DFT results

Within PET-OMat-S (machine-learned potential), WSi2C3 in I-4m2 is found to have a formation energy of 0.2 eV atom⁻¹.
Pb substituting for In (site 1 of 3) in In₃Sr₂ in No. 12 (1 out of 18) was studied in SevenNet-0 (machine-learned potential), where its ΔE_sub equals -0.1 eV.
Fe3Co3Ga2 in Pmmm was studied in HSE12, where its D(E) averaged from about 0.4 eV below to about 0.4 eV above E_F equals 0.241 states/eV per atom, its spin polarization ratio near the Fermi energy equals -9.60 % and its largest atomic spin magnetic moment equals 3.329 μB.
As substituting for S (site 3 of 4) in Hf₃PtS₈ in No. 12 (1 out of 24) was studied in rVV10, where its ΔE_sub equals 2.2 eV.
CrF₆MgRb(112̄0) surface in No. 149 (5.2 Å thick film) was studied in SevenNet-0 (machine-learned potential), where its E_surf equals 0.5 J/m².
GaPt₄Sn(101) surface in No. 123 (13.7 Å thick film) was studied in r2SCAN+SOC (remark: doubtful), where its D(E) averaged from about 0.2 eV below to about 0.2 eV above E_F equals 0.429 states/eV per atom.
Experimentally, CaMgSi (Pnma) has a volume of 22.93 Å³/atom (296 K, diffraction). Within DFT-r2SCAN, CaMgSi in No. 129 is found to have a volume per atom of 23 Å^3/atom.
C₃NSi₂Ti₈ in No. 8 was studied in vdW-DF3-opt2 (remark: doubtful: it includes the strain energy of another functional's geometry), where its mixing enthalpy with respect to Cmcm Ti₄SiN₂ and Cmcm Ti₄SiC₂ equals -6.915 meV atom⁻¹.
HgMg₂S₄Zn in No. 160 was studied in DFT (LDA), where its formation energy equals -1.0 eV atom⁻¹.
Ag substituting for Pd in Ca2PtPd in P4/mmm (1 in 8) was studied in DFT-r2SCAN, where its lattice constant a equals 4.930 angstrom, its lattice constant c equals 3.514 angstrom, its ⟨d_NN⟩ (dopant site, 8-fold coordination) equals 3.080 angstrom and its relative change in mean atomic volume equals 0.862 %.
AsLa₄P₃Pd₂Pt₂ in No. 44 was studied in DFT-HSE06, where its calculated VBM–CBM gap equals 0.0 eV.
Within DFT-HSE06, CaMg₅Sn₆(010) surface in No. 12 (7.2 Å thick film) is found to have a D(E) averaged from about 0.2 eV below to about 0.2 eV above E_F of 0.408 states/eV per atom.